Crystal  Space group  System  Method  Remark  Result  experiment
wurtzite cadmium sulfide  P63mc  -1% isotropic strain within the (10-10) plane  PBEsol  doubtful  mean electronic dielectric constant ε_∞ 6.268; n_avg (long-wavelength limit, mean over directions) 2.504  unstrained CdS (P63mc): electronic permittivity 5.32; unstrained CdS (wurtzite, P63mc): refractive index 2.529
yttrium oxytelluride (Y2O2Te)  I4/mmm  -1% isotropic strain within the (110) plane  EV93  -  mean electronic dielectric constant ε_∞ 6.995; n_avg (long-wavelength limit, mean over directions) 2.645  -
RhLiS2  R-3m  -  PBEsol  doubtful  mean electronic dielectric constant ε_∞ 13.24; n_avg (long-wavelength limit, mean over directions) 3.639  -
rock salt lithium chloride  Fm-3m  -  PBEsol  -  mean electronic dielectric constant ε_∞ 3.082; n_avg (long-wavelength limit, mean over directions) 1.756; optical birefringence (extraordinary minus ordinary) 0.000  electronic permittivity 2.78, refractive index 1.662 (NaCl type, at 589 nm, 291 K)
Ag2CaS2  P-3m1  -  PBEsol  doubtful  mean electronic dielectric constant ε_∞ 7.984; n_avg (long-wavelength limit, mean over directions) 2.826  -
zinc selenide (ZnSe)  P63mc  [11-20] axis strained uniaxially by -0.8%  PBEsol  doubtful  mean electronic dielectric constant ε_∞ 7.402; n_avg (long-wavelength limit, mean over directions) 2.721  unstrained ZnSe (F-43m): electronic permittivity 5.9; unstrained ZnSe (zincblende, F-43m): refractive index 2.43 (at 1400 nm, 300 K)
Al2InScO6  Cm  -  r²SCAN+D3(BJ)  -  mean electronic dielectric constant ε_∞ 3.709; n_avg (long-wavelength limit, mean over directions) 1.926  -
Li2TiF6  P42/mnm  at 6 GPa  SOGGA  -  mean electronic dielectric constant ε_∞ 2.599; n_avg (long-wavelength limit, mean over directions) 1.612; optical birefringence (extraordinary minus ordinary) 0.026  -
Mg3Cd3SSe5  P3m1  -  PBEsol  doubtful  mean electronic dielectric constant ε_∞ 5.876; n_avg (long-wavelength limit, mean over directions) 2.424  -
TaScBa2O6  P4/mmm  [001] axis strained uniaxially by -1%  PBEsol  doubtful  mean electronic dielectric constant ε_∞ 5.181; n_avg (long-wavelength limit, mean over directions) 2.276  -
C6H7IO3  P1  -  r²SCAN  -  mean electronic dielectric constant ε_∞ 2.610; n_avg (long-wavelength limit, mean over directions) 1.615  -
rock-salt NaCl  Fm-3m  -  PBEsol  -  mean electronic dielectric constant ε_∞ 2.568; n_avg (long-wavelength limit, mean over directions) 1.603; optical birefringence (extraordinary minus ordinary) 0.000  electronic permittivity 2.3 (NaCl type), refractive index 1.52 (rock salt, infrared window)
UCs2S4  I4/mmm  -  r²SCAN  doubtful  mean electronic dielectric constant ε_∞ 6.952; n_avg (long-wavelength limit, mean over directions) 2.637  -
Al2ScInN4  P3m1  -  AK13  -  mean electronic dielectric constant ε_∞ 5.165; n_avg (long-wavelength limit, mean over directions) 2.273  -
AcLi3As2  P-3m1  -  PBEsol  doubtful  mean electronic dielectric constant ε_∞ 13.30; n_avg (long-wavelength limit, mean over directions) 3.647  -
VRbN2  Fd-3m  -  PBEsol  doubtful  mean electronic dielectric constant ε_∞ 18.79; n_avg (long-wavelength limit, mean over directions) 4.335  -
UAg2O4  I4/mmm  -  PBEsol  doubtful  mean electronic dielectric constant ε_∞ 6.547; n_avg (long-wavelength limit, mean over directions) 2.559  -
Zn3Cd3S2Se4  P3m1  -  PBEsol  doubtful  mean electronic dielectric constant ε_∞ 7.232; n_avg (long-wavelength limit, mean over directions) 2.689  -
Ba2AsBr  R-3m  -  EV93  -  mean electronic dielectric constant ε_∞ 5.235; n_avg (long-wavelength limit, mean over directions) 2.288  -
Zn3HgS4  P3m1  +2% isotropic strain within the (0001) plane  PBEsol  doubtful  mean electronic dielectric constant ε_∞ 7.053; n_avg (long-wavelength limit, mean over directions) 2.656  -
ScKFr2Cl6  Fm-3m  -  AK13  -  mean electronic dielectric constant ε_∞ 2.378; onset of the high-absorption region (α ≥ 10/μm) 4.943 eV; reflectance (589 nm) 5.480 %; refractive index at 589 nm 1.611; k at 589 nm 0.000; refractive index at 193 nm 1.432  -
gallium antimonate (GaSbO4)  Pnc2  -  PBEsol  doubtful  mean electronic dielectric constant ε_∞ 4.720; n_avg (long-wavelength limit, mean over directions) 2.172  -
Sr2SbI  R-3m  -  PBEsol  doubtful  mean electronic dielectric constant ε_∞ 6.822; n_avg (long-wavelength limit, mean over directions) 2.612  -
AuAgAl2O4  P-6m2  -  AK13  -  mean electronic dielectric constant ε_∞ 5.938; n_avg (long-wavelength limit, mean over directions) 2.437; optical birefringence (extraordinary minus ordinary) -0.274  -
AlInS3  P63/mmc  (10-10) biaxial strain, ε_∥ = +2%, ε_⊥ = 0  PBEsol  doubtful  mean electronic dielectric constant ε_∞ 7.870; n_avg (long-wavelength limit, mean over directions) 2.805  -
Hg2Cd5S7  I-4m2  -  r²SCAN  doubtful  mean electronic dielectric constant ε_∞ 6.522; n_avg (long-wavelength limit, mean over directions) 2.554  -
Rb2HfClBr5  I4mm  -  PBEsol  -  mean electronic dielectric constant ε_∞ 3.437; n_avg (long-wavelength limit, mean over directions) 1.854; optical birefringence (extraordinary minus ordinary) -0.030  -
ZnPb2S2Se  C2  -  PBEsol  doubtful  mean electronic dielectric constant ε_∞ 13.01; n_avg (long-wavelength limit, mean over directions) 3.607  -
C10H10Br4N2Pt  C2/m  -  r²SCAN+D3(BJ)  doubtful  mean electronic dielectric constant ε_∞ 3.927; n_avg (long-wavelength limit, mean over directions) 1.982  -
PbRuNbLi  F-43m  -  PBEsol  doubtful  mean electronic dielectric constant ε_∞ 27.91; n_avg (long-wavelength limit, mean over directions) 5.283  -
CaPb2Te2Se  Immm  -  AK13  -  mean electronic dielectric constant ε_∞ 11.15; n_avg (long-wavelength limit, mean over directions) 3.339  -
AlGa2PAs2  Imm2  -3% isotropic strain within the (010) plane  PBEsol  doubtful  mean electronic dielectric constant ε_∞ 11.18; n_avg (long-wavelength limit, mean over directions) 3.344  -